DFT-PBEsol run on Pt₃FeB₂ [Fmm2] finished: formation energy from the elements = 0.0 eV/atom
DFT (r2SCAN) run on AuYBa₂O₆ [Fm3̄m] finished: volume = 15 A^3/atom
DFT (r2SCAN) run on Mo₄Nb₃ [R3̄m] finished: mass per unit volume = 9.490 g/cm^3, average nearest-neighbor distance = 2.735 Å, a = 4.513 Å, unit-cell edge length c = 19.72 Å, mean Nb-site bond distance (CN = 14) = 2.967 Å
DFT-PBEsol run on RuSrO₃ [Imma] finished: DOS within ~0.2 eV of EF = 0.495 states/eV per atom, spin polarization near EF = -19.74 %, largest atomic spin magnetic moment = 1.054 μ_B [experimental value: RuSrO3 (Pnma): ordered moment = 1.4 μB (for Ru, neutron powder diffraction)]
DFT-PBEsol run on TaNbWC2 [P2/m] finished: bulk modulus K = 302 GPa
r²SCAN+D3(BJ)-ATM run on Zn₂Mg₄GeO₈ [I4/mmm] finished: volume = 10 A^3/atom
DFT (r2SCAN) run on RbK2InCl4 [P2/m] finished: volume = 33 A^3/atom
r²SCAN+rVV10 run on In₃Ni₂ [P3̄m1], +1.6% uniaxial strain along [11-20] finished: volume = 17 A^3/atom [experimental value: unstrained In3Ni2 (P-3m1): volume = 17.65 Å³/atom (diffraction)]